First-principles data

nickel zirconium germanide Ni2Zr2Ge3 (Cmcm), (010)-oriented surface, film 8.5 angstroms in thickness | DFT-r2SCAN | average nearest-neighbor distance 2.496 Å | extent of the slab's atomic coordinates along the surface normal 6.510 Å | shortest interatomic contact 2.360 Å
calcium platinum germanide CaPt4Ge2 (P4_2/mnm), neutral hydrogen interstitial defect, 28 atoms/cell | DFT-r2SCAN | electronic density of states near the Fermi level (within about 0.4 eV) 0.384 states/eV per atom
beryllium cadmium selenide BeCdSe2 (Pmc2_1), (110)-oriented surface, film 13.5 angstroms in thickness | r2SCAN-L | ionization potential 5.8 eV
hexagonal GaTe (P6_3/mmc), cobalt-on-tellurium substitution, 1 out of 16 | B3LYP | computed largest spacing between adjacent energy levels near the Fermi level 0.587 eV | computed HOMO-LUMO gap 0.587 eV | net spin magnetisation per cell 1 μ_B | largest single-site spin moment (m_max) 1.873 μ_B; vs measured: GaTe (P63/mmc): smallest direct gap = 1.45 eV (film, optical transmission)
TiV2Ru intermetallic (F-43m), neutral vanadium-on-ruthenium antisite defect, 32 atoms/cell | rev-vdW-DF2 | electronic density of states near the Fermi level (within about 0.4 eV) 1.234 states/eV per atom
NbAlCN (P3m1), oxygen-on-carbon substitution, 1 out of 9 | r2SCAN+D3(BJ)-ATM | substitutional energy -4.5 eV
hafnium zirconium niobium sulfide Hf2Zr2NbS10 (P3m1), neutral sulfur monovacancy (site 1 of 10), 45-atom supercell, referenced to the pure elements | DFT-r2SCAN (remark: doubtful: it includes the strain energy of another functional's geometry) | energy of formation 3.7 eV
scandium gallium aluminum nitride Sc3GaAl2N6 (Cm) | r2SCAN+rVV10 (remark: doubtful: it includes the strain energy of another functional's geometry) | formation energy from the elements -1.6 eV per atom
Cr12Fe2Ru intermetallic (I4/m) | PBEsol+DMFT | long-time d-shell moment in the paramagnet (maximum over sites) 0.959 μ_B | largest instantaneous d-shell magnetic moment 2.010 μ_B | ratio of the quasiparticle effective mass to the band mass 1.563
Sr2MgAg4Ga3 intermetallic (P-4m2) | TM | electronic density of states near the Fermi level (within about 0.4 eV) 0.517 states/eV per atom
strontium manganese tin oxide Sr2Mn2SnO8 (C2/m), (110)-oriented surface, film 15.5 angstroms in thickness | HISS | magnetization M 0.5 μB per atom
Sc3Au2Ga4 intermetallic (C2/m), germanium-on-gallium substitution (next to 1 Au and 2 Ga), 1 out of 16 | DFT-r2SCAN | electronic density of states near the Fermi level (within about 0.4 eV) 0.431 states/eV per atom
NbPd (C2/m), (100) surface, 18.1 Å film | DFT-r2SCAN | electronic density of states near the Fermi level (within about 0.2 eV) 0.814 states/eV per atom
ZrCrCN (R3m) | DFT-PBEsol (remark: not the ground state) | electronic density of states near the Fermi level (within about 0.4 eV) 0.572 states/eV per atom | spin polarization around the Fermi energy 48.22 % | largest single-site spin moment (m_max) 1.964 μ_B
ScBN2 (P3m1), (11-20)-oriented surface, film 6.1 angstroms in thickness | DFT-HSE06 | E_vac − E_CBM 1.3 eV
L12 Al3Ti (Pm-3m), iridium-on-titanium substitution, doped with 25% iridium | PBEsol+DMFT | long-time d-shell moment in the paramagnet (maximum over sites) 0.215 μ_B | largest instantaneous d-shell magnetic moment 1.685 μ_B